Calculated properties

## tetragonal Hf4W [I4/m, #87]
DFT (PBEsol) results
lattice constant a: 7.734 Å
lattice constant c: 3.377 Å
density: 14.76 g/cc
mean nearest-neighbour (NN) spacing: 2.806 Å

## LuScTi2O7 [C2]
HSE06 hybrid DFT results
remark: doubtful: it includes the strain energy of another functional's geometry
E_mix (ref. Lu2Ti2O7 and Sc2Ti2O7, both C2/m): 2.921 meV per atom

## Ca4SeSF4 [C2/m]
r2SCAN meta-GGA results
formation enthalpy: -3.5 eV per atom

## tetragonal LaRh2NiB [P4/mmm, #123]
DFT (PBEsol) results
in-plane ρλ product: 33.19 10⁻¹⁶ Ω m²
c-axis resistivity–mean free path product: 58.83 10⁻¹⁶ Ω m²
ν_VRH: 0.345
longitudinal sound velocity v_l (polycrystalline): 5.182 km s⁻¹
transverse sound velocity v_t of the polycrystalline aggregate: 2.518 km s⁻¹
Debye characteristic temperature from elastic data: 345.6 K

## hexagonal RbCsSc2Se4 [P-6m2, #187]
LDA (VWN) results
theoretical lowest direct bandgap: 1.840 eV

## trigonal Ta3W2Mo [P3m1, #156]
PET-MAD-S 1.6 (machine-learned potential) results
G_H: 71.65 GPa
VRH Young's modulus: 190.1 GPa
elastic constant C11: 282.7 GPa
elastic constant C12: 139.0 GPa
elastic constant C13: 128.4 GPa
elastic constant C33: 290.2 GPa

## tetragonal B4AsBi3 [I-42m, #121]
r2SCAN meta-GGA results
electron band mass: 0.29 m0

## AgNiP [P-6m2]
HSE06 hybrid DFT results
theoretical band gap: 0.0 eV

## Cd2MnS3 [P63mc], +3% biaxial strain in the (11-20) plane, other dimensions held
HSE06 hybrid DFT results
remark: not the ground state
mean nearest-neighbour (NN) spacing: 2.545 Å
d_min(Cd–first shell): 2.579 Å
longest Cd bond length in the first coordination shell: 2.609 Å

## rhombohedral MgTe [R-3m, #166], +2% axial strain in the [11-20] direction
r2SCAN+D3(BJ) results
volume: 33 Å3/atom
experimental value: unstrained MgTe (P63mc): volume = 32.42 Å³/atom (diffraction)

## HfMoB4 [P6/mmm]
DFT (PBEsol) results
K_0: 292 GPa

## tetragonal LaGe2 [I41/amd, #141], same cell size and shape as LaSi2
DFT-LDA results
theoretical band gap: 0.0 eV
experimental value: unstrained LaGe2 (ThSi2 type (tI12), I41/amd): band gap = 0 eV (a metal, no gap)

## tetragonal La2AsSb [P4/mmm, #123]
DFT (PBEsol) results
electronic DOS in a window of about ±0.2 eV centered on the Fermi energy: 0.119 states/eV per atom
G_H: 35.89 GPa
VRH Young's modulus: 90.48 GPa
elastic constant C11: 108.4 GPa
elastic constant C12: 62.70 GPa
elastic constant C13: 17.44 GPa

## monoclinic Mg4Pt3AuGa2 [C2, #5], (001) in-plane biaxial strain of +2%
DFT (PBEsol) results
theoretical band gap: 0.0 eV

## ScZrRuRh [P4mm]
DFT (PBEsol) results
theoretical band gap: 0.0 eV

## MgAuGaSe3 [Cm]
r2SCAN meta-GGA results
theoretical band gap: 0.2 eV

## CuPd2Sn [Fm-3m]
r2SCAN meta-GGA results
remark: without LO-TO splitting
highest-frequency Γ mode without LO–TO splitting: 177 cm^-1

## rhombohedral ZnIn4As4S [R3m, #160]
PET-OMat-S (machine-learned potential) results
volume: 28 Å3/atom

## CrB-type VB [Cmcm, #63], (100) biaxial strain, ε_∥ = +2.4%, ε_⊥ = 0
PBEsol+DMFT results
largest paramagnetic-state d-shell local moment at long times: 0.071 Bohr magnetons
highest instantaneous on-site magnetic moment of the d electrons: 1.775 Bohr magnetons
quasiparticle mass enhancement factor m*/m_b: 1.191

## tetragonal Mg2SiGeAs4 [I-4, #82]
DFT (PBEsol) results
remark: doubtful
static dielectric constant: 13

## orthorhombic VWS4 [Amm2, #38]
vdW-DF-cx results
electronic DOS in a window of about ±0.2 eV centered on the Fermi energy: 0.437 states/eV per atom
spin polarization near the Fermi level: -20.39 %
largest single-site spin moment (m_max): 0.410 Bohr magnetons

## hexagonal Sc3Cu3SiGe2 [P-62m, #189]
r2SCAN+D3(BJ) results
electronic DOS in a window of about ±0.2 eV centered on the Fermi energy: 0.155 states/eV per atom

## Li2Al2Se3Te [C2]
DFT (PBEsol) results
static dielectric constant: 8

## tetragonal BiSbO4 [I41/a, #88]
DFT-LDA results
volume: 13 Å3/atom
experimental value: BiSbO4 (C2/c): volume = 12.86 Å³/atom (293 K, diffraction)

## BeZnTe2 [I-42d]
MS0 results
formation enthalpy: -0.5 eV per atom

## rhombohedral Sn7Si3 [R3m, #160]
r2SCAN meta-GGA results
lowest zone-center optical phonon frequency (negative if imaginary): 30.94 cm^-1

## tetragonal ZnIn2SnN4 [I-42m, #121]
PBE0 results
theoretical lowest direct bandgap: 1.531 eV

## ZrTi3Ta4Si4 [Amm2]
DFT (PBEsol) results
remark: doubtful: it relaxed to a cell whose proportions differ from the given one's by over 8%
volume: 17 Å3/atom

## trigonal Mg2SiO4 [P-3m1, #164], +3.6% axial strain along [11-20] at fixed cross-section
DFT (PBEsol) results
lowest zone-center optical phonon frequency (negative if imaginary): 145.1 cm^-1
⟨ε_∞⟩: 2.889
directionally averaged long-wavelength refractive index: 1.700
experimental value: unstrained Mg2SiO4 (olivine): refractive index = 1.651 (at 589 nm, mean index)

## monoclinic AlBN2 [Pm, #6], -1% axial strain in the [100] direction
rVV10 results
lowest zone-center optical phonon frequency (negative if imaginary): 266.4 cm^-1

## rhombohedral Ge3Bi2SeTe5 [R3m, #160]
HSE06 hybrid DFT results
remark: doubtful: it includes the strain energy of another functional's geometry
formation enthalpy: -0.1 eV per atom

## monoclinic Cd2Zn4S2TeSe3 [C2, #5]
MN12-SX results
theoretical lowest direct bandgap: 1.814 eV